Simulation summary

With DFT-HSE06, we obtain for TmAgO2 [R-3m, no. 166] a V/N of 16 A^3/atom.

With DFT-HSE06, we obtain for SnVO4 [Cmmm, no. 65] a V/N of 11 A^3/atom.

With r2SCANh, we obtain for Zn2SnGeP4 [I-4, no. 82] a V/N of 21 A^3/atom.

With DFT-r2SCAN, we obtain for X2-Sc2SiO5 a V/N of 12 A^3/atom.

Calculations on Bi2MnScO6 [P-1, no. 2] with DFT-r2SCAN yield a V/N of 13 A^3/atom.

With DFT-r2SCAN, we obtain for BeHgGe2P4 [I-4, no. 82] a V/N of 20 A^3/atom.

Calculations on BaZnS2 [Pnma] with HSEsol yield a V/N of 24 A^3/atom.

With r2SCAN+rVV10, we obtain for CdAlSbS [Cc] a V/N of 26 A^3/atom.

With DFT-r2SCAN, we obtain for Er2CuGe4O12 [P-1, no. 2] a V/N of 13 A^3/atom. In the lab, Er2CuGe4O12 (P-1) shows a volume of 13.07 Å³/atom (diffraction).

With DFT-r2SCAN, we obtain for AcN [P63mc] a V/N of 25 A^3/atom.

With DFT-r2SCAN, we obtain for wurtzite LaN [P63mc] a V/N of 22 A^3/atom. Experimentally, LaN (Fm-3m) has a volume of 18.62 Å³/atom (diffraction).

With DFT-r2SCAN, we obtain for spinel CoCr2O4 [Fd-3m] a V/N of 10 A^3/atom. Measurements on it find a volume of 10.34 Å³/atom (diffraction).

Calculations on Hf5In [Cmmm, no. 65] with DFT-r2SCAN yield a V/N of 22 A^3/atom.

Calculations on Ti5MnSb2 [I4/mcm, no. 140] with DFT-r2SCAN yield a V/N of 18 A^3/atom.

Calculations on antiperovskite Ti3InC [Pm-3m] with DFT-r2SCAN yield a V/N of 15 A^3/atom.

Calculations on dolomite-type BaSn(BO3)2 with r2SCANh yield a V/N of 13 A^3/atom.

Calculations on tetragonal LaVO4 [I4_1/amd, no. 141] with DFT-HSE06 yield a V/N of 15 A^3/atom. Experiment gives LaVO4 (P21/c) a volume of 13.90 Å³/atom (293 K, diffraction).

With DFT-r2SCAN, we obtain for PrLuO3 perovskite a V/N of 14 A^3/atom.

Calculations on Ga2V3O8 [C2/c, no. 15] with r2SCAN+U yield a V/N of 11 A^3/atom.

Calculations on Sr3Y(BO3)3 [R-3, no. 148] with DFT-HSE06 yield a V/N of 13 A^3/atom.

Calculations on MnTi4(PO4)6 [R-3, no. 148] with r2SCAN+U yield a V/N of 13 A^3/atom.

With DFT-HSE06, we obtain for ZnGaON [Pmc2_1, no. 26] a V/N of 12 A^3/atom.

With DFT-r2SCAN, we obtain for Ce7ZrO16 [P4/mmm] a V/N of 13 A^3/atom.

With DFT-r2SCAN, we obtain for Y8Ge5Se [I-4, no. 82] a V/N of 25 A^3/atom.